DFT results

| crystal | symmetry | system | theory | result | expt. |
|---|---|---|---|---|---|
| KSbSr | #194 | - | optB86b-vdW | formation energy -0.9 eV/atom | - |
| Au2NaSe4Ta | #111 | - | DFT (r2SCAN) | formation energy -0.6 eV/atom | - |
| Co3S8 | #148 | - | DFT (r2SCAN) | net magnetic moment 0.1 μB/atom | - |
| Cd3KNa2P3 | #193 | - | DFT (r2SCAN) | volume 25 Å³/atom | - |
| CuFe4O8V | #12 | - | r2SCAN+U | formation energy -1.7 eV/atom | - |
| Li3Sc3C2Cl4 | P-3m1 | - | DFT (r2SCAN) | density 2.88 g/cm³; energy above competing phases -22 meV/atom; cohesive energy 4.73 eV/atom | - |
| LiVCl3 | P6322 | transition: Néel | r2SCAN linear response, mean field | mean-field Néel temperature by linear response 495 K | - |
| FeN4Th2 | #139 | - | DFT (r2SCAN) | largest atomic moment 2.33 μB; magnetisation 0.00 T; size of the spin polarisation at Fermi level 0.0 %; lead of parallel spins over the best other order -145 meV per magnetic atom | - |
| LaNa2P3Zn2 | #139 | - | r2SCAN+rVV10 | formation energy -0.8 eV/atom | - |
| AgCa4NiPt4 | #47 | NM calculation | DFT (r2SCAN) | formation energy -0.8 eV/atom | - |
| LiGaS2 | P3121 | - | hybrid DFT (HSE06) | computed band gap 3.8 eV | LiGaS2 (Pna21): optical gap = 4.02 eV (at 80 K, from a Tauc plot of absorption, on a single crystal) |
| alpha-ThSi2-type calcium disilicide | - | - | DFT (r2SCAN) | density 2.60 g/cm³; energy above competing phases 24 meV/atom; cohesive energy 4.21 eV/atom; states at Fermi level 0.25 per eV per atom | density = 2.58 g/cm³ (α-ThSi2 type, high-pressure high-temperature synthesised form, X-ray diffraction) |
| RbFeCl4 | Cc | - | r2SCAN+U+rVV10 | density 2.54 g/cm³ | - |
| MoNi4Pd4 | #139 | - | DFT-PBE | density 10.42 g/cm³; cohesive energy 4.46 eV/atom; states at Fermi level 1.14 per eV per atom | - |
| FeLiScSe3 | #182 | - | r2SCAN+rVV10 | volume 19 Å³/atom | - |
| CeFeSi | #129 | NM calculation | DFT (r2SCAN) | volume 18 Å³/atom | - |
| K8Pb | #148 | - | DFT (r2SCAN) | formation energy -0.1 eV/atom | - |
| AuKTe | #194 | - | r2SCAN+rVV10 | shear modulus 18.3 GPa; Young's modulus 46.5 GPa | - |
| CsGaS3Zn | #20 | - | DFT (r2SCAN) | formation energy -1.1 eV/atom | - |
| Na3RhH4 | Immm | - | DFT (r2SCAN) | density 2.93 g/cm³; energy above competing phases 26 meV/atom; cohesive energy 2.57 eV/atom | - |
| FSZr2 | #194 | - | DFT-PBE | bulk modulus 99 GPa | - |
| BeCN2 | Cmme | - | DFT (r2SCAN) | volume 12 Å³/atom | - |
| Rb2NaAcCl6 | Fm-3m | - | r2SCAN+rVV10 | computed band gap 5.4 eV | - |
| AgS4SbTl2 | #9 | - | r2SCAN+rVV10 | bulk modulus 20 GPa | - |